Calculated properties

We ran HSE06 on Rb2ZnCrF6 in P4/mmm, no. 123 and found that its formation enthalpy is -2.76 eV atom⁻¹.

We ran r2SCANh on VO2 in Pmn21 and found that its E_g (r2SCANh) is 1.24 eV. In experiments on VO2 (P21/c), the band gap is 0.6 eV.

When Pb7Th3Si6O25 in P1, no. 1 is calculated with r²SCAN, the formation enthalpy is -2.69 eV atom⁻¹.

When Ba4Hg5O8I2 in C2/m is calculated with r²SCAN, the formation enthalpy is -1.55 eV atom⁻¹.

When FeCoPt in I4mm, no. 107 is calculated with PBE, the mean atomic volume is 13.0 Å³/atom.

We ran r²SCAN on Ti2TlCBi2 in P6_3/mmc, no. 194 and found that its calculated density is 9.32 g/cc, its cohesive energy of the solid is 4.37 eV atom⁻¹ and its density of states at the Fermi level is 0.54 per eV per atom.

When BaSr2Cl6 in P-3m1, no. 164 is calculated with r²SCAN, the mean atomic volume is 30.0 Å³/atom.

When ScNiAl4 in Cmcm, no. 63 is calculated with PBE, the calculated density is 3.58 g/cc, the energy relative to competing phases is 29 meV atom⁻¹, the cohesive energy of the solid is 4.27 eV atom⁻¹ and the density of states at the Fermi level is 0.35 per eV per atom.

When MgMn3AsCl5 in P21/m is calculated with r2SCAN+U+rVV10, the calculated density is 3.35 g/cc and the energy relative to competing phases is -16 meV atom⁻¹.

We ran PBE on Y4N2S3 in C2/m, no. 12 and found that its formation enthalpy is -1.97 eV atom⁻¹.

We ran HSE06 on LiBeF3 in Ibam, no. 72 and found that its net spin moment is 0.00 μB/atom.

When Ta3Mo2C4 in R-3m is calculated with r²SCAN, the mean atomic volume is 11.6 Å³/atom.

We ran PBE on CeCu2Si2 in I4/mmm and found that its maximum local magnetic moment is 0.36 μB, its net magnetization is 0.00 T, its magnitude of the spin polarization at the Fermi level is 0.0 % and its ferromagnetic stabilization energy relative to the lowest competing magnetic order is -2 meV per magnetic atom. Experimentally, it has an ordered moment of 0.1 μB (for Ce, spin-density wave, stoichiometric, approximate, neutron scattering).

We ran r²SCAN on InBi in P4/nmm and found that its calculated density is 8.50 g/cc, its cohesive energy of the solid is 2.37 eV atom⁻¹ and its density of states at the Fermi level is 0.253 per eV per atom.

When K3Cr2O4F4 in C2 is calculated with r2SCAN+U, the net spin moment is 0.23 μB/atom.

When MoO3 in Ima2, no. 46 is calculated with DD-r2SCANH with spin-orbit coupling, the calculated band gap is 1.21 eV. As measured, MoO3 (orthorhombic alpha-MoO3, Pnma) has a band gap of 3.2 eV.